{"formula": "rhombohedral La₆TcO₁₂", "sg": "R3̄", "xc": "r²SCAN", "remark": "the magnetic order is undecided", "maximum local magnetic moment [μ_B]": 0.56, "magnetic polarization J [T]": 0.04, "energy of the lowest non-ferromagnetic order relative to the ferromagnetic state [meV per magnetic atom]": 0.0}
{"formula": "triclinic V₉Te₈", "sg": "P1", "xc": "r2SCAN+rVV10", "maximum local magnetic moment [μ_B]": 2.15, "magnetic polarization J [T]": 0.00, "absolute value of the spin polarization at EF [%]": 0.00}
{"formula": "Zn2CrN3", "sg": "Cmc21", "xc": "r²SCAN", "maximum local magnetic moment [μ_B]": 0.94, "magnetic polarization J [T]": 0.17, "absolute value of the spin polarization at EF [%]": 100, "energy of the lowest non-ferromagnetic order relative to the ferromagnetic state [meV per magnetic atom]": 18}
{"formula": "Lu2Co3Al", "sg": "R-3m", "xc": "r²SCAN", "remark": "the magnetic order is undecided", "maximum local magnetic moment [μ_B]": 1.61, "magnetic polarization J [T]": 0.48, "absolute value of the spin polarization at EF [%]": 28, "energy of the lowest non-ferromagnetic order relative to the ferromagnetic state [meV per magnetic atom]": 2}
{"formula": "monoclinic PbNbF₆", "sg": "C2/m", "xc": "r²SCAN", "remark": "the magnetic order is undecided", "maximum local magnetic moment [μ_B]": 0.49, "magnetic polarization J [T]": 0.07, "energy of the lowest non-ferromagnetic order relative to the ferromagnetic state [meV per magnetic atom]": 0.0}
{"formula": "6H-BaRuO3", "sg": "P63/mmc", "xc": "r²SCAN", "maximum local magnetic moment [μ_B]": 1.15, "magnetic polarization J [T]": 0.35, "absolute value of the spin polarization at EF [%]": 100, "energy of the lowest non-ferromagnetic order relative to the ferromagnetic state [meV per magnetic atom]": 15, "lab value": "BaRuO3 (3C cubic perovskite, Pm-3m): saturation moment per atom = 0.16 μB"}
{"formula": "triclinic Bi₄MnFe₃O₁₂", "sg": "P1", "xc": "HSE06", "maximum local magnetic moment [μ_B]": 3.81, "magnetic polarization J [T]": 0.04, "energy of the lowest non-ferromagnetic order relative to the ferromagnetic state [meV per magnetic atom]": -100}
{"formula": "tetragonal Ti₄MnSb₂", "sg": "I4/mcm", "xc": "r²SCAN", "maximum local magnetic moment [μ_B]": 2.36, "magnetic polarization J [T]": 0.08, "absolute value of the spin polarization at EF [%]": 52, "energy of the lowest non-ferromagnetic order relative to the ferromagnetic state [meV per magnetic atom]": 31}
{"formula": "Rb6Li2MnW6O24·12H2O", "sg": "R-3m", "xc": "r2SCAN+U+rVV10", "remark": "the magnetic order is undecided", "maximum local magnetic moment [μ_B]": 2.70, "magnetic polarization J [T]": 0.04, "energy of the lowest non-ferromagnetic order relative to the ferromagnetic state [meV per magnetic atom]": 0.0}
{"formula": "cubic Rh₂MnAl", "sg": "Fm3̄m", "xc": "r²SCAN", "maximum local magnetic moment [μ_B]": 3.88, "magnetic polarization J [T]": 0.00, "absolute value of the spin polarization at EF [%]": 0.00, "energy of the lowest non-ferromagnetic order relative to the ferromagnetic state [meV per magnetic atom]": -20}
{"formula": "cubic Mn₂Ti₃O₈", "sg": "P4₃32", "xc": "HSE06", "maximum local magnetic moment [μ_B]": 4.06, "magnetic polarization J [T]": 0.00, "energy of the lowest non-ferromagnetic order relative to the ferromagnetic state [meV per magnetic atom]": -10}
{"formula": "orthorhombic ScV₂O₆", "sg": "Pnc2", "xc": "r2SCAN+U", "remark": "the magnetic order is undecided", "maximum local magnetic moment [μ_B]": 0.71, "magnetic polarization J [T]": 0.13, "energy of the lowest non-ferromagnetic order relative to the ferromagnetic state [meV per magnetic atom]": 0.0}
{"formula": "Na2MgMnO4", "sg": "P2/m", "xc": "r2SCAN+U", "maximum local magnetic moment [μ_B]": 2.68, "magnetic polarization J [T]": 0.00, "energy of the lowest non-ferromagnetic order relative to the ferromagnetic state [meV per magnetic atom]": -2}
{"formula": "monoclinic Fe₆Ge₅", "sg": "C2/m", "xc": "r²SCAN", "maximum local magnetic moment [μ_B]": 2.51, "magnetic polarization J [T]": 1.02, "absolute value of the spin polarization at EF [%]": 28, "energy of the lowest non-ferromagnetic order relative to the ferromagnetic state [meV per magnetic atom]": 21}
{"formula": "cubic TiMo₃N₄", "sg": "Pm3̄m", "xc": "r²SCAN", "maximum local magnetic moment [μ_B]": 0.87, "magnetic polarization J [T]": 0.07, "absolute value of the spin polarization at EF [%]": 3, "energy of the lowest non-ferromagnetic order relative to the ferromagnetic state [meV per magnetic atom]": -34}
{"formula": "rhombohedral Li₄Fe₃AlO₈", "sg": "R3̄m", "xc": "HSE06", "maximum local magnetic moment [μ_B]": 4.02, "magnetic polarization J [T]": 1.24}
{"formula": "tetragonal CoPd₇", "sg": "I4/mmm", "xc": "r²SCAN", "maximum local magnetic moment [μ_B]": 2.36, "magnetic polarization J [T]": 0.44, "absolute value of the spin polarization at EF [%]": 51, "energy of the lowest non-ferromagnetic order relative to the ferromagnetic state [meV per magnetic atom]": 47}
{"formula": "rhombohedral Fe₈Al₃", "sg": "R3̄m", "xc": "r²SCAN", "maximum local magnetic moment [μ_B]": 2.66, "magnetic polarization J [T]": 1.70, "absolute value of the spin polarization at EF [%]": 52, "energy of the lowest non-ferromagnetic order relative to the ferromagnetic state [meV per magnetic atom]": 40}
{"formula": "orthorhombic MoCoP", "sg": "Pnma", "xc": "r²SCAN", "remark": "the magnetic order is undecided", "maximum local magnetic moment [μ_B]": 0.38, "magnetic polarization J [T]": 0.04, "absolute value of the spin polarization at EF [%]": 38, "energy of the lowest non-ferromagnetic order relative to the ferromagnetic state [meV per magnetic atom]": 3}
{"formula": "triclinic Ca₅Y₃Mn₃Ti₅O₂₄", "sg": "P1", "xc": "r²SCAN", "maximum local magnetic moment [μ_B]": 3.20, "magnetic polarization J [T]": 0.00, "energy of the lowest non-ferromagnetic order relative to the ferromagnetic state [meV per magnetic atom]": -6}
{"formula": "MnFeP2", "sg": "P21/m", "xc": "r²SCAN", "maximum local magnetic moment [μ_B]": 2.16, "magnetic polarization J [T]": 0.00, "absolute value of the spin polarization at EF [%]": 0.00, "energy of the lowest non-ferromagnetic order relative to the ferromagnetic state [meV per magnetic atom]": -75}
{"formula": "trigonal U₂N₂S", "sg": "P3̄m1", "xc": "r²SCAN", "maximum local magnetic moment [μ_B]": 1.51, "magnetic polarization J [T]": 0.00, "absolute value of the spin polarization at EF [%]": 0.00, "energy of the lowest non-ferromagnetic order relative to the ferromagnetic state [meV per magnetic atom]": -10.2, "lab value": "ordered moment = 1.4 μB (for U, 4 K, neutron diffraction)"}
{"formula": "orthorhombic Mo₃Mn₃B₄", "sg": "Amm2", "xc": "r²SCAN", "remark": "the magnetic order is undecided", "maximum local magnetic moment [μ_B]": 2.48, "magnetic polarization J [T]": 0.00, "absolute value of the spin polarization at EF [%]": 0.00, "energy of the lowest non-ferromagnetic order relative to the ferromagnetic state [meV per magnetic atom]": -1}
{"formula": "hexagonal SmCo₄Cu", "sg": "P6̄m2", "xc": "r²SCAN", "remark": "4f moments left out", "maximum local magnetic moment [μ_B]": 1.77, "magnetic polarization J [T]": 0.81, "absolute value of the spin polarization at EF [%]": 63.9, "energy of the lowest non-ferromagnetic order relative to the ferromagnetic state [meV per magnetic atom]": 45}
{"formula": "TlCu(CO3)(OH)", "sg": "P63/m", "xc": "r2SCAN+U", "remark": "the magnetic order is undecided", "maximum local magnetic moment [μ_B]": 0.73, "magnetic polarization J [T]": 0.11, "energy of the lowest non-ferromagnetic order relative to the ferromagnetic state [meV per magnetic atom]": 0.0}
{"formula": "orthorhombic VAu₂", "sg": "Immm", "xc": "r²SCAN", "maximum local magnetic moment [μ_B]": 2.22, "magnetic polarization J [T]": 0.00, "absolute value of the spin polarization at EF [%]": 0.00, "energy of the lowest non-ferromagnetic order relative to the ferromagnetic state [meV per magnetic atom]": -125}
{"formula": "orthorhombic TiCoNi₂", "sg": "Amm2", "xc": "r²SCAN", "maximum local magnetic moment [μ_B]": 1.23, "magnetic polarization J [T]": 0.23, "absolute value of the spin polarization at EF [%]": 74, "energy of the lowest non-ferromagnetic order relative to the ferromagnetic state [meV per magnetic atom]": 24}
{"formula": "lanthanum orthoferrite (LaFeO₃)", "xc": "r2SCAN+U", "maximum local magnetic moment [μ_B]": 3.93, "magnetic polarization J [T]": 0.00, "energy of the lowest non-ferromagnetic order relative to the ferromagnetic state [meV per magnetic atom]": -239, "lab value": "ordered moment = 4 μB (for Fe, 290 K, neutron powder diffraction), saturation magnetisation = 0.00829 T (orthoferrite (perovskite), 298 K, weak net moment of canted antiferromagnet)"}
{"formula": "Fe2Co2Al", "sg": "R-3m", "xc": "r2SCAN+rVV10", "maximum local magnetic moment [μ_B]": 2.82, "magnetic polarization J [T]": 1.71, "absolute value of the spin polarization at EF [%]": 24, "energy of the lowest non-ferromagnetic order relative to the ferromagnetic state [meV per magnetic atom]": 179}
{"formula": "orthorhombic Ni₅Si", "sg": "Cmmm", "xc": "r2SCAN+rVV10", "maximum local magnetic moment [μ_B]": 0.46, "magnetic polarization J [T]": 0.35, "absolute value of the spin polarization at EF [%]": 53, "energy of the lowest non-ferromagnetic order relative to the ferromagnetic state [meV per magnetic atom]": 15}
{"formula": "monoclinic Ba₃IrO₆", "sg": "C2/m", "xc": "r²SCAN", "maximum local magnetic moment [μ_B]": 1.19, "magnetic polarization J [T]": 0.00, "energy of the lowest non-ferromagnetic order relative to the ferromagnetic state [meV per magnetic atom]": -28}
{"formula": "Li5Ni3Mn2O10", "sg": "P-1", "xc": "r2SCAN+U", "maximum local magnetic moment [μ_B]": 2.61, "magnetic polarization J [T]": 0.00, "energy of the lowest non-ferromagnetic order relative to the ferromagnetic state [meV per magnetic atom]": -9.6}